Computed values

| Formula | Symmetry | Case | Theory | Remark | Result | experiment |
|---|---|---|---|---|---|---|
| Al5Mo3 | #123 | - | GGA-PBE | - | density of states within about 0.2 eV of the Fermi energy 0.721 states/eV per atom | - |
| AlB2-type HfB2 | P6/mmm | at 7.5 GPa | r²SCAN | without LO-TO splitting | highest optical phonon frequency at Γ 845 cm-1 | - |
| fluorite-type lanthanum dihydride | #225 | under biaxial strain of +2% in the (001) plane | PBE+SOC | - | density of states within about 0.2 eV of the Fermi energy 0.326 states/eV per atom; average v_F 4.976 10⁵ m/s | - |
| C3Hf2Ta | #164 | - | GGA-PBEsol | - | formation enthalpy -0.93 eV atom⁻¹ | - |
| CHfNTa | #156 | - | GGA-PBEsol | - | room-temperature resistivity 23.0 μΩ cm | - |
| Pt | Fm-3m | +4.5% uniaxial strain along [110] | r²SCAN | - | density of states within about 0.2 eV of the Fermi energy 1.584 states/eV per atom; average v_F 4.656 10⁵ m/s; polarization-averaged intraband plasma energy 9.022 eV; ⟨ρλ⟩ (orientational average) 3.771 10⁻¹⁶ Ω m²; E_strained − E_unstrained 6.089 meV per atom; uniaxial stress (tension positive) 2.143 GPa | unstrained Pt (Fm-3m): plasma energy 5.1 eV |
| zinc-blende aluminium phosphide | - | under biaxial strain of +2.4% in the (001) plane | GGA-PBEsol | - | speed of sound (longitudinal, polycrystalline) 7.780 km/s; transverse elastic wave velocity in the polycrystal 4.439 km/s; Debye temperature Θ_D from the average sound velocity 533.4 K | unstrained AlP (F-43m): Debye temperature 687 K (300 K) |
| LiBO2 | I-42d | -0.75% biaxial strain in the (001) plane | HSE06@PBE | - | calculated band gap 9.17 eV | unstrained LiBO2 (P21/c): optical gap 7.56 eV (vacuum-UV transmission cutoff) |
| LiMgAs | F-43m | at 20 GPa | LDA+SOC | - | volume per atom 14.8 Å³ per atom | - |
| C3Ti2Zr | #164 | - | WC | - | formation enthalpy -0.87 eV atom⁻¹ | - |
| NaCl-type scandium monosulphide | - | pressure: 8 GPa | r²SCAN | without LO-TO splitting | highest optical phonon frequency at Γ 358 cm-1 | - |
| ordered MgTe0.5Se0.5 | #8 | - | DFT-LDA | - | m_e* 0.19 m₀ | - |